Simulation summary

According to PBE+U, CuCoMn3O6 (space group R-3c) has a largest single-site spin moment (m_max) of 4.530 Bohr magnetons.

According to r2SCAN meta-GGA, BaSrZrTiO6 (space group F-43m) (remark: doubtful: it includes the strain energy of another functional's geometry) has a formation energy per atom of -3.48 eV atom⁻¹.

At the r2SCAN meta-GGA level, a 2D slab of ZrSnSe4 (biaxial in-plane strain ε = +6%) shows a computed lowest direct bandgap of 0.406 eV.

According to DFT (PBEsol), MnCoAs (space group Pmm2, no. 25) has a computed bandgap energy of 0.00 eV.

At the DFT (PBEsol) level, HfSiC2 (space group R3m, no. 160) (remark: doubtful) shows an effective mass of electrons of 0.43 mₑ.

According to DFT (PBE), hafnium(IV) oxide (space group P3_121, no. 152) has a volumetric mass density of 4.646 g cm⁻³, a mean NN distance of 1.955 Å, an a of 6.191 Å, a c lattice constant of 6.798 Å and an average distance from the Hf site to its 4 nearest neighbors of 1.955 Å. In experiments on HfO2 (tetragonal, P42/nmc), the density is 10.01 g/cm³ (high-temperature phase).

According to DFT (PBE), PtNiGe (space group I-4m2, no. 119) ((001) plane strained biaxially by -0.75%) has a density of states within about 0.2 eV of the Fermi energy of 0.329 states/eV per atom, an average electron speed at the Fermi level of 8.277 10⁵ m/s, a ΔE vs. the undeformed cell of 0.889 meV/atom and a direction-averaged in-plane stress σip (positive for tension) of -1.097 GPa.

At the PET-OMat-S (machine-learned potential) level, La2TiFeO6 (space group P4/mmm, no. 123) shows a lowest Γ-point phonon frequency excluding acoustic modes (imaginary reported as negative) of -74.37 1/cm.

At the r2SCAN meta-GGA level, Ta2Si3C3Sn2 (space group R3m) (remark: doubtful: it includes the strain energy of another functional's geometry) shows a formation energy per atom of 0.52 eV atom⁻¹.

According to PET-MAD-S 1.6 (machine-learned potential), SrSn2 (space group P6/mmm, no. 191) has a formation energy per atom of -0.48 eV atom⁻¹.

At the DFT-LDA level, zinc germanium dinitride (space group P2_1/c, no. 14) shows a volume per atom of 11.6 Å3/atom. When ZnGeN2 (Pna21) is measured, the volume is 11.40 Å³/atom (diffraction).

According to DFT-LDA, TaMoS4 (space group Pm, no. 6) ((001) plane strained biaxially by +2.4%) has a density of states within about 0.2 eV of the Fermi energy of 0.431 states/eV per atom.